DFT results

[r2SCAN meta-GGA] tungsten trioxide (WO3) in Pbcm, vanadium-for-tungsten substitution, 1/8 substitution: a-axis lattice constant = 3.925 Å, b lattice parameter = 7.587 Å, cell parameter along the c axis = 7.435 Å, average of the 6 shortest interatomic distances from the doping site = 1.908 Å, lattice volume change on a per-atom basis = -0.835 %
[r2SCAN meta-GGA] Sc3In3TiSe8 in R-3m, P substituting for Se (next to 2 Sc and 1 Ti), 3.12% P: a-axis lattice constant = 7.696 Å, cell parameter along the c axis = 22.57 Å, average of the 3 shortest interatomic distances from the doping site = 2.590 Å, lattice volume change on a per-atom basis = -0.740 %
[r2SCAN meta-GGA] Ti3PtSe6 in R-3: a-axis lattice constant = 6.205 Å, cell parameter along the c axis = 18.34 Å
[r2SCAN meta-GGA] BaCa3Pd in I4mm: a-axis lattice constant = 5.804 Å, cell parameter along the c axis = 11.84 Å
[DFT (PBEsol)] Nb5Pd4As4, (110)-cut slab, ca. 7 Å thick: a-axis lattice constant = 3.765 Å, b lattice parameter = 14.77 Å, average nearest-neighbour interatomic distance = 2.482 Å, thickness between the outermost atoms = 6.731 Å
[r2SCAN meta-GGA] sphalerite zinc selenide, manganese-for-zinc substitution (Mn(Zn)), 1/16 substitution: a-axis lattice constant = 5.679 Å, average of the 4 shortest interatomic distances from the doping site = 2.519 Å, lattice volume change on a per-atom basis = 0.699 %
[r2SCAN meta-GGA] NaCd4P3 in R-3m: a-axis lattice constant = 4.346 Å, cell parameter along the c axis = 33.45 Å, ρ_calc = 5.149 g/cm^3, average nearest-neighbour interatomic distance = 2.655 Å, separation of the closest pair of atoms = 2.547 Å
[r2SCAN meta-GGA] TaNb2MoC2 in P3m1, boron-for-carbon substitution (B(C)) (next to 6 Nb), 1/8 substitution: a-axis lattice constant = 3.117 Å, cell parameter along the c axis = 9.769 Å, average of the 6 shortest interatomic distances from the doping site = 2.217 Å, lattice volume change on a per-atom basis = 0.603 %
[DFT (PBEsol)] ZrMo2O8 in C2/m: a-axis lattice constant = 9.807 Å, b lattice parameter = 5.985 Å, ρ_calc = 3.778 g/cm^3, average nearest-neighbour interatomic distance = 1.795 Å, interaxial angle β in the conventional cell = 97.95 degrees, mean interatomic distance between molybdenum and its 4 nearest neighbouring atoms = 1.776 Å [experiment: ZrMo2O8 (phase not stated): density = 3.9 g/cm³]
[r2SCAN meta-GGA] Cs2GeI4 in I4/mmm: a-axis lattice constant = 5.890 Å, cell parameter along the c axis = 19.25 Å
[r2SCAN meta-GGA] InGaAs2 in I-42d, Ge substituting for Ga, 25% Ge: a-axis lattice constant = 5.954 Å, cell parameter along the c axis = 11.74 Å, average of the 4 shortest interatomic distances from the doping site = 2.509 Å, lattice volume change on a per-atom basis = 2.178 %
[r2SCAN meta-GGA] SnTiO3 in Pm, silver-for-tin substitution (Ag(Sn)), 1/6 substitution: a-axis lattice constant = 3.771 Å, b lattice parameter = 3.762 Å, cell parameter along the c axis = 4.581 Å, average of the 4 shortest interatomic distances from the doping site = 2.566 Å, lattice volume change on a per-atom basis = -1.675 %
[r2SCAN meta-GGA] Sc4C2Bi in R-3m, lead-for-bismuth substitution (Pb(Bi)), 1/4 substitution: a-axis lattice constant = 3.388 Å, cell parameter along the c axis = 39.25 Å, average of the 12 shortest interatomic distances from the doping site = 3.295 Å, lattice volume change on a per-atom basis = -0.033 %
[r2SCAN meta-GGA] MgRu2Al3 in P4/mmm, lead-for-magnesium substitution (Pb(Mg)), 1/9 substitution: a-axis lattice constant = 3.075 Å, cell parameter along the c axis = 9.455 Å, average of the 14 shortest interatomic distances from the doping site = 3.053 Å, lattice volume change on a per-atom basis = 1.168 %
[r2SCAN meta-GGA] Mg2Ni3O8 in C2/m, chlorine-for-oxygen substitution (Cl(O)) (next to 1 Mg and 2 Ni), 1/16 substitution: a-axis lattice constant = 10.26 Å, b lattice parameter = 5.720 Å, cell parameter along the c axis = 4.757 Å, average of the 3 shortest interatomic distances from the doping site = 2.277 Å, lattice volume change on a per-atom basis = 4.106 %
[HSE06 hybrid DFT] tantalum pentoxide (Ta2O5) in Cmmm: a-axis lattice constant = 3.836 Å, b lattice parameter = 13.02 Å, cell parameter along the c axis = 3.849 Å
[DFT (PBEsol)] ordered Zr0.5Ti0.5Pd, (110)-cut slab, approximately 13 Å thick, indexed in the unit cell of the ordered structure: a-axis lattice constant = 4.335 Å, b lattice parameter = 7.054 Å, average nearest-neighbour interatomic distance = 2.671 Å, thickness between the outermost atoms = 11.07 Å
[r2SCAN meta-GGA] ScRh2NiB in P4/mmm, Co substituting for Rh, 1 in 12: a-axis lattice constant = 4.079 Å, cell parameter along the c axis = 3.854 Å, average of the 2 shortest interatomic distances from the doping site = 1.927 Å, lattice volume change on a per-atom basis = -1.042 %
[r2SCAN meta-GGA] Nb6VPt in I4/mmm: a-axis lattice constant = 4.596 Å, cell parameter along the c axis = 12.92 Å
[r2SCAN meta-GGA] Mg6LaIn2 in P4/mmm: a-axis lattice constant = 4.638 Å, cell parameter along the c axis = 10.40 Å
[r2SCAN meta-GGA] tetragonal silver gallium sulfide, tellurium-for-silver substitution (Te(Ag)), 25% Te doping: a-axis lattice constant = 5.979 Å, cell parameter along the c axis = 9.953 Å, average of the 4 shortest interatomic distances from the doping site = 2.867 Å, lattice volume change on a per-atom basis = 3.238 %
[r2SCAN meta-GGA] orthorhombic tungsten diphosphide: a-axis lattice constant = 3.181 Å, b lattice parameter = 11.18 Å, cell parameter along the c axis = 4.990 Å [experiment: a = 3.164, c = 4.98 Å (orthorhombic Cmc2_1, powder X-ray diffraction, on the paper's own axes)]
[r2SCAN meta-GGA] Ti2AlC MAX phase in P63/mmc, scandium-for-titanium substitution (Sc(Ti)), 6.25% Sc doping: a-axis lattice constant = 3.068 Å, cell parameter along the c axis = 13.79 Å, average of the 3 shortest interatomic distances from the doping site = 2.230 Å, lattice volume change on a per-atom basis = 1.417 %
[r2SCAN meta-GGA] Ag5Cu3 in R-3m: a-axis lattice constant = 2.816 Å, cell parameter along the c axis = 53.29 Å